Relaxed structures from a DFT study of Sr on Ga's site in Ga2O3 (C2/m)

They can include metastable forms and reference structures, such as a clean host or a free molecule. Learned potentials proposed many of the starting structures, and made any amorphous part.

A periodic cell (Ga31O48Sr, charge +1, net moment 2 μB), relaxed in HSE06 with forces of up to 0.13 eV/Å left:
80
Lattice="7.5168 1.5199 -5.6385 -6.1282 7.5993 -0.0024 4.7396 7.5993 5.6432" pbc="T T T"
O 3.424 6.033 -5.314
Ga 5.31 5.939 -4.667
Ga 5.294 2.972 -4.626
O 7.195 3.06 -4.277
O 1.057 7.564 -4.273
Ga 2.074 6.068 -4.064
Ga 1.989 9.11 -4.018
O 4.963 4.459 -3.477
O 4.964 1.491 -3.434
O 4.635 7.102 -3.123
O 2.648 6.153 -2.289
O 2.588 9.113 -2.262
O 2.665 12.108 -2.261
O 2.548 3.055 -2.214
O 8.74 7.556 -2.188
Ga 5.465 4.524 -1.727
Ga -0.719 9.13 -1.653
Ga -0.732 6.078 -1.647
O 6.357 9.094 -1.621
Ga 5.461 7.485 -1.477
O 0.333 4.595 -1.397
O 6.509 6.007 -1.373
O 0.28 7.599 -1.398
O 0.335 10.623 -1.399
Ga 5.477 10.701 -1.441
O 6.46 12.203 -1.327
Ga 2.234 4.559 -1.063
Ga 8.365 9.104 -1.091
Ga 2.231 10.614 -1.064
Ga 2.204 1.517 -1.042
Ga 8.395 6.056 -1.035
Ga 2.187 7.641 -1.048
O 4.135 4.615 -0.424
O -2.066 5.907 -0.373
O 10.237 9.105 -0.36
O -2.057 9.291 -0.373
O 4.113 13.649 -0.366
O 4.09 7.625 -0.297
O 4.095 10.645 -0.281
O -4.299 7.598 0.24
O 2.025 3.091 0.346
O 2.096 6.057 0.273
O 8.164 7.612 0.329
O 2.09 9.159 0.313
O 8.141 10.593 0.319
O 2.041 12.148 0.331
Ga -2.182 10.785 0.934
Ga 3.907 15.177 1.049
Ga 3.955 6.151 1.055
Ga 3.942 9.141 1.098
Ga 3.909 12.161 1.084
O 5.864 6.117 1.341
O 5.869 9.119 1.305
O -0.306 4.591 1.424
Sr -2.235 7.572 1.371
O 0.014 7.589 1.36
O -0.304 10.617 1.397
O 5.83 12.14 1.395
Ga 0.679 3.045 1.619
Ga 0.686 12.168 1.627
Ga 0.844 6.043 1.657
Ga 6.874 7.615 1.678
Ga 0.815 9.153 1.662
Ga 6.855 10.637 1.666
O 3.602 4.646 2.155
O 3.555 7.633 2.227
O 3.553 10.649 2.228
O 3.551 13.672 2.21
O -2.822 9.583 2.506
O 1.147 12.165 3.393
O 1.225 15.212 3.433
O 1.181 9.131 3.451
Ga -2.087 12.166 3.932
Ga 4.072 7.611 3.994
Ga 4.078 10.665 3.975
O 5.05 9.143 4.21
O -1.095 13.671 4.215
Ga 0.844 10.656 4.556
Ga 0.813 13.682 4.572
O 2.722 10.598 5.252

A periodic cell (Ga31O48Sr, charge +1, net moment 2 μB), relaxed in DD-RSH-CAM with forces of up to 0.13 eV/Å left:
80
Lattice="7.5168 1.5199 -5.6385 -6.1282 7.5993 -0.0024 4.7396 7.5993 5.6432" pbc="T T T"
O 3.426 6.039 -5.26
Ga 5.339 5.907 -4.736
Ga 5.301 2.972 -4.627
O 7.2 3.06 -4.294
O 1.056 7.559 -4.287
Ga 8.188 4.567 -3.996
Ga 2.048 6.051 -4.013
Ga 1.98 9.107 -4.031
O 4.998 1.488 -3.455
O 5.014 4.479 -3.488
O 4.878 7.151 -3.141
O 2.542 9.095 -2.267
O 2.483 3.058 -2.216
O 2.513 6.119 -2.24
O 8.707 7.549 -2.161
O 2.564 12.118 -2.233
Ga 5.471 4.54 -1.729
Ga -0.729 6.059 -1.67
Ga -0.72 9.141 -1.678
O 6.385 9.107 -1.548
O 0.291 4.568 -1.376
Ga 5.51 7.519 -1.376
O 0.225 7.6 -1.35
O 0.315 10.628 -1.397
Ga 5.499 10.694 -1.394
O 6.492 6.016 -1.329
O 6.45 12.205 -1.309
Ga 2.196 4.584 -1.084
Ga 2.152 7.608 -1.062
Ga 8.374 9.107 -1.075
Ga 2.209 10.614 -1.074
Ga 2.178 1.533 -1.045
Ga 8.383 6.034 -1.029
O 4.126 4.628 -0.443
O -2.085 5.861 -0.429
O 10.229 9.105 -0.37
O -2.075 9.336 -0.432
O 4.102 13.645 -0.377
O 4.071 7.622 -0.304
O 4.076 10.64 -0.307
O -4.298 7.591 0.244
O 2.098 6.052 0.311
O 2.089 9.158 0.309
O 8.145 10.596 0.344
O 2.024 3.093 0.369
O 8.167 7.607 0.35
O 2.036 12.145 0.363
Ga -2.172 10.823 0.877
Ga 3.912 15.167 1.033
Ga 3.944 6.15 1.051
Ga 3.929 9.135 1.079
Ga 3.901 12.155 1.066
Sr -2.16 7.587 1.214
O 5.855 6.12 1.346
O 5.86 9.11 1.301
O -0.306 4.599 1.417
O 0.065 7.595 1.429
O -0.303 10.611 1.38
O 5.816 12.128 1.368
Ga 0.667 12.17 1.635
Ga 0.859 6.031 1.685
Ga 6.867 7.613 1.683
Ga 0.839 9.171 1.676
Ga 6.83 10.632 1.662
O 3.637 4.636 2.152
O 3.575 7.634 2.221
O 3.573 10.638 2.212
O 3.584 13.666 2.195
O -2.638 9.55 2.472
O 1.077 12.157 3.41
O 1.178 15.215 3.44
O 1.155 9.145 3.47
Ga -2.092 12.16 3.936
Ga 4.066 7.606 3.988
Ga 4.066 10.648 3.961
O 5.03 9.134 4.219
O -1.116 13.668 4.226
Ga 0.821 10.655 4.581
Ga 0.784 13.679 4.577
O 2.707 10.577 5.234
